Simulation summary

Al<sub>2</sub>FeMgRh<sub>4</sub> (space group P4/mmm, #123) by N12 -> V/N 13.4 Å3/atom
Au<sub>3</sub>Nb<sub>4</sub> (space group P6/mmm, #191) by HSE06 -> V/N 17.7 Å3/atom
HInOSe (space group P2<sub>1</sub>/m, #11) by MS2 -> V/N 17.0 Å3/atom
La<sub>2</sub>N<sub>2</sub>Ni<sub>2</sub>SiSn (space group P4mm, #99) by r2SCAN-L -> V/N 16.7 Å3/atom
Bi<sub>2</sub>CaSn<sub>2</sub> (space group R-3m, #166), -3% biaxial strain in the (10-10) plane by HSE06 -> V/N 31.2 Å3/atom
Cu<sub>2</sub>In (space group C2/m, #12) by AM05 -> V/N 14.7 Å3/atom
Al<sub>4</sub>As<sub>4</sub>BSb (space group R3m, #160) by r2SCAN -> V/N 22.4 Å3/atom
YAgSi (space group P-62m) by r2SCAN -> V/N 20.0 Å3/atom
FeNiZr<sub>4</sub> (space group I422, #97) by HSE06 -> V/N 18.6 Å3/atom
C<sub>8</sub>Pb<sub>3</sub>Si<sub>3</sub> (space group R3m, #160) by PBEsol -> V/N 12.9 Å3/atom
AgGaS<sub>2</sub> (silver gallium sulfide) (space group P3m1, #156), -3% uniaxial strain along [11-20] by HSE06 -> V/N 19.7 Å3/atom [measured: unstrained AgGaS2 (I-42d): volume 21.30 Å³/atom (diffraction)]
BrH<sub>3</sub>LiN (space group P2<sub>1</sub>, #4) by r2SCAN+D3(BJ) -> V/N 12.9 Å3/atom
Se<sub>4</sub>TiZn<sub>2</sub> (space group I-42m, #121) by PBEsol -> V/N 24.1 Å3/atom
ordered Hg<sub>0.5</sub>Zn<sub>0.5</sub>O (space group R-3m, #166), -1.6% biaxial strain in the (10-10) plane by PBEsol (remark: doubtful: a label or description may not fit the structure that was computed) -> V/N 13.0 Å3/atom
Au<sub>2</sub>Ga<sub>3</sub>Zn (space group P4<sub>2</sub>/mcm, #132) by PET-OMAD-S (machine-learned potential) -> V/N 18.4 Å3/atom
F<sub>3</sub>K<sub>2</sub>LiMoO<sub>3</sub> (space group R3, #146) by PET-OMat-S (machine-learned potential) -> V/N 15.9 Å3/atom
hcp Ar (space group P63/mmc) by HSE06+D3 (remark: doubtful: two programs disagree under rVV10) -> V/N 42.5 Å3/atom
As<sub>2</sub>La<sub>2</sub>Pt (space group P6<sub>3</sub>/mmc, #194), -3% biaxial strain in the (0001) plane by PET-OMAD-S (machine-learned potential) -> V/N 24.2 Å3/atom
AgLa<sub>2</sub>LiO<sub>2</sub>S<sub>2</sub> (space group P-4m2, #115) by MACE-MPA-0 (machine-learned potential) -> V/N 18.3 Å3/atom
LaO<sub>4</sub>W (space group C2/c, #15) by SevenNet-0 (machine-learned potential) -> V/N 14.2 Å3/atom
pyrite-type silica (space group Pa-3, #205) by PBEsol -> V/N 7.4 Å3/atom [measured: SiO2 (P3121): volume 12.62 Å³/atom (diffraction)]
Cu4Al (space group P213), +1% biaxial strain in the (110) plane by r2SCAN -> V/N 12.3 Å3/atom
Rb2LaInO4 (space group P2/m) by vdW-DF-cx -> V/N 17.6 Å3/atom
CoIr<sub>3</sub>Ru<sub>2</sub> (space group Amm2, #38), +1% uniaxial strain along [100] by PBEsol -> V/N 13.3 Å3/atom